Computed values

Sc3HfIr8 (R3m); BLYP; computed VBM–CBM gap: 0.00 eV
monoclinic ordered Ga1.5Al0.5O3 (Cm); PBEsol; computed VBM–CBM gap: 2.35 eV [observed: Ga1.5Al0.5O3 (alloy, monoclinic beta, C2/m): band gap = 5.15 eV (film, XPS energy loss onset)]
monoclinic Ga3Se2S (Cm); PBE0@PBE; computed VBM–CBM gap: 2.48 eV
rhombohedral PdPt3 (R-3m); SCAN; computed VBM–CBM gap: 0.00 eV
weberite-type Na2NiAlF7; HSE06; computed VBM–CBM gap: 6.33 eV
trigonal Mg2CdZnO4 (P3m1); PBE; computed VBM–CBM gap: 1.02 eV
hexagonal AlB2N3 (P6_3mc), +1% (0001) biaxial strain; GW (G0W0 from PBEsol); computed VBM–CBM gap: 5.42 eV
RbLuSeTe (Pmm2), on the lattice of CsLuSeTe; HSE06@PBE; computed VBM–CBM gap: 2.12 eV